Computed values

| formula | symmetry | case | experiment | functional | remark | volume [Å³ per atom] |
|---|---|---|---|---|---|---|
| Pt₂Te | P6₃/mmc, hexagonal | - | - | CHGNet 0.3.0 (machine-learned potential) | - | 19.9 |
| SrIn2O4 | Pnma | +1.2% uniaxial strain along [001] | unstrained SrIn2O4 (Pnma): volume = 13.10 Å³/atom (diffraction) | r²SCAN+rVV10 | - | 13.2 |
| Cd₄Hg₂STe₅ | P3m1, trigonal | -1% biaxial strain in the (0001) plane | - | Stillinger-Weber (force field) | - | 31.8 |
| Nb₄V₂CN₅ | P3m1, trigonal | - | - | r²SCAN | - | 10.1 |
| InAl3Sb4 | P3m1 | +1% biaxial strain in the (11-20) plane | - | HSE | - | 31.1 |
| Al2B | P-3m1 | - | - | r²SCAN+D3(BJ) | - | 13.9 |
| Au₂Br₃Cl | Pm, monoclinic | - | - | DFT-LDA | doubtful: it relaxed to a cell whose proportions differ from the given one's by over 8% | 25.2 |
| fluorite-type PtSn₂ | Fm3̄m, cubic | - | volume = 22.25 Å³/atom (diffraction) | DFT-LDA | - | 21.9 |
| B1 niobium carbide | - | +2.25% uniaxial strain along [111] | unstrained NbC (Fm-3m): volume = 11.16 Å³/atom (diffraction) | r²SCAN | - | 11.4 |
| AuAg | Fd-3m | - | - | DFT-LDA | - | 16.5 |
| half-Heusler TiPtGe | F-43m | +0.8% biaxial strain in the (001) plane | - | PET-OMat-S (machine-learned potential) | - | 18.0 |
| ruthenium monoboride | P6₃/mmc, hexagonal | - | - | r²SCAN | - | 10.2 |
| thortveitite-type scandium disilicate | - | -1.5% biaxial strain in the (100) plane | unstrained Sc2Si2O7 (C2/m): volume = 11.47 Å³/atom (diffraction) | mBEEF | - | 11.5 |
| MgSnBi₂ | I4̄2d, tetragonal | - | - | GGA-PBEsol | - | 37.2 |
| ScTiP2 | R-3m | at 10 GPa | - | BEEF-vdW | - | 15.7 |
| Y2AuZnSi2 | P-6m2 | - | - | DFT-LDA | - | 19.2 |
| PbBi₂TiO₆ | R3, rhombohedral | - | - | PET-OMat-S (machine-learned potential) | - | 15.6 |
| SnSi7 | R3m | - | - | r²SCAN | - | 21.8 |
| InAl₄P₅ | R3m, rhombohedral | - | - | PBEsol+D3 | - | 21.4 |
| Cd3HgTe4 | Amm2 | - | - | HSE | - | 37.3 |
| Ag2TlBiCl6 | R3 | - | - | MACE-MPA-0 (machine-learned potential) | - | 29.9 |
| GaAlIn2NAs3 | Pmm2 | - | - | GGA-PBEsol | - | 21.8 |
| half-Heusler TaFeSb | - | +2.4% biaxial strain in the (111) plane | - | r²SCAN+rVV10 | - | 17.6 |
| MgAlIn₂ | I4̄m2, tetragonal | -3% biaxial strain in the (001) plane | - | TM | - | 21.0 |